According to optB88-vdW, GeBi3SbSe7 [No. 156] has a computed band gap Eg of 0.24 eV.
At the r2SCAN+rVV10 level, a 2D sheet of ordered GeSe0.5Te0.5 (+2% uniaxial strain in its plane, at right angles to a shortest lattice vector, other dimensions held) shows a computed band gap Eg of 0.80 eV.
At the RPBE level, PtCoB2 [No. 119] (+1% biaxial strain in the (001) plane) shows a computed band gap Eg of 0.00 eV.
At the hybrid DFT (HSE06) level, AuH4BiO4 [P2/m] shows a computed band gap Eg of 3.25 eV.
At the HSE06@PBE level, Hf3ZrO8 [I-42m] shows a computed band gap Eg of 6.40 eV.
At the PBE0 level, rock-salt CaS [Fm-3m] (-1.5% biaxial strain in the (001) plane) shows a computed band gap Eg of 4.09 eV. In the lab, unstrained CaS (Fm-3m) shows a band gap of 4.4 eV.
According to PBE0, BaTi2O5 [C2] (-3.6% biaxial strain in the (100) plane) has a computed band gap Eg of 4.19 eV. In experiments on unstrained BaTi2O5 (C2), the band gap is 3.4 eV (single crystal, optical absorption edge).
According to DFT (PBEsol), CoPtNi2Si4 [Pm] has a computed band gap Eg of 0.00 eV.
According to DFT (PBE), rock-salt LiCl [No. 225] has a computed band gap Eg of 6.28 eV. Measurements on LiCl (Fm-3m) find a band gap of 9.4 eV (rock salt, mostly low-temperature values).
At the DFT (PBE) level, LaYSc2O6 [No. 164] shows a computed band gap Eg of 3.25 eV.
According to HSE06@PBE, HfSn3O8 [No. 47] (+1.5% shear strain between [100] and [001]) has a computed band gap Eg of 3.04 eV.
At the DFT (PBEsol) level, CaGeCO [R3m] shows a computed band gap Eg of 0.00 eV.